DFT results

Formula, Space group, System, Functional, Remark, Result, observed
MgCo5, P-62m, on the lattice of MgRh5, r²SCAN, "doubtful: a control may not isolate what it is meant to, or may not be quite as described", largest spin moment on one atom 2.046 μB, -
CoC2N2S2, C2/m, at p = 1.5 GPa, PBE0, "doubtful: the run may have ended in a false, metastable or unconverged electronic or spin state", largest spin moment on one atom 0.909 μB, "CoC2N2S2 (C2/m) at ambient pressure: ordered moment = 3.02 μB (for Co, 1.5 K, neutron powder diffraction)"
FeO2 (iron dioxide), P4_2nm, -, WC, -, largest spin moment on one atom 1.413 μB, -
CoSrS2O8, C2/m, -, r²SCAN, -, largest spin moment on one atom 2.658 μB, -
ZnIrBa2O6, Fm-3m, (001) plane strained biaxially by -1%, r²SCAN, not the ground state, "largest spin moment on one atom 1.308 μB; energy relative to the unstrained cell 1.571 meV/atom; mean in-plane stress, positive in tension -1.958 GPa", -
In4TiSc3, I4/mmm, constrained to the LuSc3In4 lattice, GGA-PBEsol, doubtful: two programs disagree under PBEsol, largest spin moment on one atom 1.067 μB, -
FeLaF6, Fm-3m, (110) plane strained biaxially by +0.8%, PBEsol+U, -, largest spin moment on one atom 4.521 μB, -
RuNaF6, R-3, "biaxially strained by +1% in the (0001) plane, cell otherwise fixed", GGA-PBEsol, doubtful: it relaxed to a cell whose proportions differ from the given one's by over 8%, "largest spin moment on one atom 1.722 μB; energy relative to the unstrained cell 0.064 meV/atom; mean in-plane stress, positive in tension 0.090 GPa", -